Compound & Symmetry & observed & Method & Remark & Result \\
\hline
orthorhombic germanium(II) sulfide & - & static permittivity = 25.1 (along c) & BLYP & it relaxed far from the starting structure & static dielectric constant 5.5 \\
CdO & Fm-3m & highest zone-centre phonon = 262 cm⁻¹ (rocksalt, infrared measurements) & rVV10 & without LO-TO splitting & highest zone-center phonon frequency 239 cm⁻¹ \\
orthorhombic tin(II) selenide & #62 & formation enthalpy = -91 kJ/mol & HSE06 & - & formation energy -0.44 eV per atom \\
geikielite (MgTiO3) & R-3 & - & PBEsol & the highest polar mode's & TO phonon at Γ 699 cm⁻¹ \\